First-principles data

optB88-vdW run on monoclinic Sn4SSe2Te in C2/m finished: cell volume per atom = 29 A^3/atom
r²SCAN run on hexagonal cesium niobium sulfide (CsNbS2) in P-6m2 finished: cell volume per atom = 23 A^3/atom
vdW-DF3-opt1 run on trigonal ZrHfS2Te2 in P-3m1 finished: cell volume per atom = 25 A^3/atom
PBEsol run on rhombohedral sodium bismuth hafnium oxide (NaBiHf2O6) in R3, +3% uniaxial strain along [11-20] finished: cell volume per atom = 13 A^3/atom
HSE06 run on cubic niobium carbide (NbC) in Pm-3m finished: cell volume per atom = 14 A^3/atom; vs measured: NbC (Fm-3m): volume 11.16 Å³/atom (diffraction)
rSCAN run on tetragonal sodium tantalum arsenide (NaTaAs2) in I-42d finished: cell volume per atom = 29 A^3/atom
r²SCAN run on orthorhombic W-Mo-Pt compound W2MoPt in Pmmm finished: cell volume per atom = 16 A^3/atom
PET-MAD-S 1.6 (machine-learned potential) run on rhombohedral Ta-Zn-Ga compound Ta2ZnGa3 in R-3m finished: cell volume per atom = 15 A^3/atom
optB88-vdW run on hexagonal Li-Pd compound Li5Pd in P-62m finished: cell volume per atom = 16 A^3/atom
r²SCAN run on monoclinic indium tantalum niobium oxide (In2TaNbO8) in P2 finished: cell volume per atom = 12 A^3/atom
PBEsol+D3(BJ) run on stannite ZnCu2GeS4 in I-42m finished: cell volume per atom = 18 A^3/atom
HSE06 run on rhombohedral CaSrNI in R-3m finished: cell volume per atom = 25 A^3/atom